Calculated properties

Q: What does GGA-PBEsol give for fluorite-type Al2Cu (space group Fm-3m, no. 225) ((001) in-plane biaxial strain of -1.5%)?
A: The DOS within ~0.2 eV of EF is 0.280 states/eV per atom, the avg. Fermi velocity vF is 11.29 10⁵ m/s, the energy difference ΔE with respect to the unstrained lattice is 3.941 meV/atom and the mean biaxial stress (tension positive) is -2.811 GPa.

Q: What does DFT-LDA give for ZrMo3N4 (space group C2/m, no. 12)?
A: The DOS within ~0.2 eV of EF is 0.512 states/eV per atom.

Q: What does LDA (VWN) give for YNbSe2Te2 (space group P-6m2, no. 187) (at a pressure of 6 GPa)?
A: The DOS within ~0.2 eV of EF is 0.955 states/eV per atom.

Task: estimate the PW91 result for ordered Ta0.5Nb0.5As0.5P0.5 (space group Imm2, no. 44).
Answer: DOS within ~0.2 eV of EF 0.143 states/eV per atom

Task: estimate the PBE+SOC result for ordered TaSi0.5Ge1.5 (space group Amm2, no. 38).
Answer: DOS within ~0.2 eV of EF 0.281 states/eV per atom

Task: estimate the r²SCAN result for Ti2WSi2Ge4 (space group C2, no. 5) ([010] axis strained uniaxially by +1.6%).
Answer: DOS within ~0.2 eV of EF 0.286 states/eV per atom, energy difference ΔE with respect to the unstrained lattice 3.158 meV/atom and uniaxial stress (tension positive) 4.256 GPa

Q: What does PW91 give for YP2 (space group P6/mmm)?
A: The DOS within ~0.2 eV of EF is 0.401 states/eV per atom and the avg. Fermi velocity vF is 9.442 10⁵ m/s.

Q: What does GGA-PBEsol give for HfTi3CN (space group Amm2, no. 38) ([100] axis strained uniaxially by -1%)?
A: The DOS within ~0.2 eV of EF is 0.561 states/eV per atom, the energy difference ΔE with respect to the unstrained lattice is 1.621 meV/atom and the uniaxial stress (tension positive) is -3.660 GPa.

Task: estimate the r²SCAN result for Au2PdInSn4 (space group P2/m, no. 10) ((001) in-plane biaxial strain of +1.5%).
Answer: DOS within ~0.2 eV of EF 0.406 states/eV per atom, energy difference ΔE with respect to the unstrained lattice 2.636 meV/atom and mean biaxial stress (tension positive) 1.213 GPa

Task: estimate the PBE+SOC result for PbSi4C3Ge2 (space group R3m, no. 160) (at a pressure of 8 GPa).
Answer: DOS within ~0.2 eV of EF 0.122 states/eV per atom

Task: estimate the GGA-PBE result for a nanosheet of TiSSe.
Answer: DOS within ~0.2 eV of EF 0.259 states/eV per atom

Q: What does optB88-vdW give for PdNi3Ge4 (space group Pm) (+1% uniaxial strain along [010])?
A: The DOS within ~0.2 eV of EF is 0.344 states/eV per atom.

Q: What does MS2 give for face-centered cubic Rh?
A: The DOS within ~0.2 eV of EF is 1.185 states/eV per atom and the avg. Fermi velocity vF is 6.407 10⁵ m/s.

Task: estimate the GGA-PBEsol result for FeCo3 (space group Cmmm, no. 65) (+2.25% strain along the [001] axis, no transverse cell relaxation).
Answer: DOS within ~0.2 eV of EF 1.056 states/eV per atom, avg. Fermi velocity vF 2.971 10⁵ m/s, spin polarization near the Fermi level -63.29 %, largest on-site spin moment 2.484 Bohr magnetons, energy difference ΔE with respect to the unstrained lattice 5.822 meV/atom and uniaxial stress (tension positive) 8.137 GPa

Q: What does AM05 give for L12 TiPt3 (space group Pm-3m, no. 221) ((001) in-plane biaxial strain of +2.4%)?
A: The DOS within ~0.2 eV of EF is 0.417 states/eV per atom, the avg. Fermi velocity vF is 2.699 10⁵ m/s, the energy difference ΔE with respect to the unstrained lattice is 17.09 meV/atom and the mean biaxial stress (tension positive) is 7.447 GPa.

Task: estimate the GGA-PBEsol result for CsCl-type CuY.
Answer: DOS within ~0.2 eV of EF 0.586 states/eV per atom, avg. Fermi velocity vF 5.805 10⁵ m/s, direction-averaged ωp 5.036 eV and ρ0λ averaged over transport directions 11.69 10⁻¹⁶ Ω m²

Task: estimate the DFT-LDA result for ordered Ba1.5Sr0.5Bi (space group Immm, no. 71) ((010) in-plane biaxial strain of -0.75%).
Answer: DOS within ~0.2 eV of EF 0.387 states/eV per atom

Task: estimate the WC result for LiInSn (space group P63/mmc) (remark: doubtful).
Answer: DOS within ~0.2 eV of EF 0.330 states/eV per atom

Q: What does GGA-PBE give for Tl5Sb4Bi (space group I-4m2, no. 119)?
A: The DOS within ~0.2 eV of EF is 0.203 states/eV per atom.

Q: What does GGA-PBE give for Ag3Al (space group Fm-3m, no. 225)?
A: The DOS within ~0.2 eV of EF is 0.255 states/eV per atom and the avg. Fermi velocity vF is 13.66 10⁵ m/s.

Task: estimate the r²SCAN result for OsTcO6 (space group P4/mmm, no. 123) (at a pressure of 8 GPa).
Answer: DOS within ~0.2 eV of EF 0.272 states/eV per atom

Task: estimate the LAK result for NbAl (space group Cmme).
Answer: DOS within ~0.2 eV of EF 0.474 states/eV per atom and avg. Fermi velocity vF 5.064 10⁵ m/s

In the lab, CoFe0.5Al0.5 (Pm-3m) shows an ordered moment of 2.68 μB (film, 10 nm, for Fe, 300 K, XMCD sum rules).
Task: estimate the r2SCAN+rVV10 result for Co2FeAl (space group Fm-3m).
Answer: DOS within ~0.2 eV of EF 0.234 states/eV per atom, avg. Fermi velocity vF 7.040 10⁵ m/s, spin polarization near the Fermi level 55.98 % and largest on-site spin moment 2.893 Bohr magnetons

Task: estimate the LDA (VWN) result for rammelsbergite (NiAs2) (space group Pnnm) (+2.4% biaxial strain in the (001) plane, other dimensions held).
Answer: DOS within ~0.2 eV of EF 0.428 states/eV per atom

Q: What does GGA-PBEsol give for Co2Ni (space group Cm, no. 8)?
A: The DOS within ~0.2 eV of EF is 0.939 states/eV per atom, the spin polarization near the Fermi level is -68.35 % and the largest on-site spin moment is 1.622 Bohr magnetons.

Task: estimate the DFT-LDA result for FeCoPt2B4 (space group Pm, no. 6) (using the FeCoNi2B4 cell parameters).
Answer: DOS within ~0.2 eV of EF 0.305 states/eV per atom

Task: estimate the r²SCAN result for PbSn (space group P4/mmm) (remark: doubtful).
Answer: DOS within ~0.2 eV of EF 0.571 states/eV per atom and avg. Fermi velocity vF 12.35 10⁵ m/s

Q: What does GGA-PBE give for Sn4SiGe3 (space group P3m1) (+2.4% shear strain between [0001] and [11-20])?
A: The DOS within ~0.2 eV of EF is 0.037 states/eV per atom, the energy difference ΔE with respect to the unstrained lattice is 1.378 meV/atom and the τ is 0.629 GPa.

Q: What does DFT-LDA give for Se (space group C2/m) (remark: doubtful)?
A: The DOS within ~0.2 eV of EF is 0.172 states/eV per atom.

Q: What does rSCAN give for Ni3Te2 (space group P21/m) (+1% biaxial strain in the (001) plane)?
A: The DOS within ~0.2 eV of EF is 0.772 states/eV per atom.

Task: estimate the PBE+D3 result for AgCuS2 (space group P21/c) (+1.2% biaxial strain in the (001) plane).
Answer: DOS within ~0.2 eV of EF 0.396 states/eV per atom

Q: What does rSCAN give for B2 NiAl ((111) in-plane biaxial strain of -1.5%)?
A: The DOS within ~0.2 eV of EF is 0.387 states/eV per atom, the avg. Fermi velocity vF is 7.399 10⁵ m/s, the energy difference ΔE with respect to the unstrained lattice is 7.419 meV/atom and the mean biaxial stress (tension positive) is -6.389 GPa.